Simulation summary

DFT (r2SCAN) run on cubic Ca₃BSb(310) surface (No. 221) finished: surface formation energy = 0.7 J/m²
DFT (r2SCAN) run on rhombohedral TlInS₂ (thallium indium sulfide) (No. 166), (101̄7)-oriented surface finished: surface formation energy = 0.3 J/m²
r²SCAN+U run on Sr4Ni3O9 (P321), no spin finished: average volume per atom = 12 Å3/atom
r²SCANh run on tetragonal ZnBeSi₂N₄ (No. 82) finished: formation energy from the elements = -1.2 eV atom⁻¹
hybrid DFT (HSE06) run on Li3Sr2NbP4 (P-3m1) finished: computed band gap = 1.0 eV
Ziman's formula (on r²SCAN's electron-phonon coupling, with PBEsol's spin-orbit correction) run on hexagonal Hf₂CdC (No. 194), spin-orbit: if heavy finished: phonon-limited TCR at 300 K (r2SCAN, including any SOC correction) = 0.381 % per K
r²SCAN+rVV10 run on orthorhombic ThCu₅Sn(112) surface (No. 62) finished: surface formation energy = 1.8 J/m²
isotropic Eliashberg theory in r²SCAN run on BaSn (Cmcm) finished: r2SCAN-based critical temperature within the isotropic Migdal–Eliashberg formalism = 0.0 K
DFT (r2SCAN) run on rock-salt hafnium mononitride (No. 225) finished: r2SCAN electron-phonon resistivity at 300 K in the lowest-resistivity direction = 15.64 μΩ cm, resistivity anisotropy ρ_max/ρ_min (r2SCAN) = 1.00, phonon-limited resistivity at 77 K from the Ziman formula (r2SCAN) = 2.25 μΩ cm, phonon-limited (1/ρ)(dρ/dT) at T = 300 K from r2SCAN = 0.399 % per K, τ_Drude (300 K, r2SCAN) = 3.6 fs, unscreened plasma frequency ω_p from the r²SCAN functional = 9.32 eV; vs experiment: HfN (Fm-3m): plasma energy 7.3 eV (film, 295 K, Drude-Lorentz fit to published optical spectra)
r²SCANh run on tetragonal Zn₂P₂S (No. 119) finished: computed direct band gap = 2.42 eV, volumetric mass density = 3.63 g/cm³, energy relative to competing phases = 73 meV/atom
DFT (r2SCAN) run on tetragonal CuZn₂GaS₄(110) surface (No. 82) (remark: may be polar) finished: surface formation energy = 0.7 J/m²
hybrid DFT (HSE06) run on Mg3CdSb4 (P21) finished: computed band gap = 1.1 eV
DFT (r2SCAN) run on monoclinic Ag₂HgGeSeS₃(001) surface (No. 8) finished: surface formation energy = 0.3 J/m²
DFT (r2SCAN) run on cubic Li₃Pd₄Be₁₆Al (No. 215) finished: ρλ product = 20.1 10⁻¹⁶ Ω m², best-axis ρλ product = 20.1 10⁻¹⁶ Ω m², worst-axis ρλ product = 20.1 10⁻¹⁶ Ω m², spin polarization P of the electric current (P < 0 for minority spin) = 0.00 %
r²SCAN+rVV10 run on trigonal HgZrHSCl (No. 156) finished: volumetric mass density = 6.02 g/cm³, energy relative to competing phases = 38 meV/atom, cohesive energy E_c = 3.92 eV atom⁻¹
HSE06 with spin-orbit coupling run on orthorhombic Mg₃Ga₂Sb₂TeSe₂ (No. 44), donors: 5, acceptors: 5, bias: 0.3 finished: computed offset of the lowest direct gap above the band gap = 0.00 eV, m*_DOS,e (n side) = 0.25 mₑ